Computed values

B1 MgSe by DFT-PBEsol → VRH Poisson's ratio 0.223, longitudinal wave velocity of the polycrystalline aggregate 5.426 km s⁻¹, shear sound speed (polycrystalline) 3.240 km s⁻¹, θ$_D$ from the mean sound velocity 392.0 K
rhombohedral GeTe, biaxially strained by +2% in the (0001) plane by DFT-PBE → volume 29.0 Å³/atom [experimental value: unstrained GeTe (Fm-3m): volume = 27.16 Å³/atom (diffraction)]
3R-CuAlO$_2$, P = 8 GPa by PET-OMAD-S (machine-learned potential) (remark: without LO-TO splitting) → highest-frequency Γ mode without LO–TO splitting 782 cm-1 [experimental value: CuAlO2 (delafossite, R-3m) at ambient pressure: highest zone-centre phonon = 767 cm⁻¹ (powder, Raman spectroscopy)]
InGaN$_2$ [R-3m, #166], (0001) plane strained biaxially by -3%, remaining dimensions unchanged by DFT-r2SCAN → computed lowest direct bandgap 1.499 eV [experimental value: In0.5Ga0.5N (alloy, wurtzite, P63mc): band gap = 1.75 eV (film, 295 K, optical absorption)]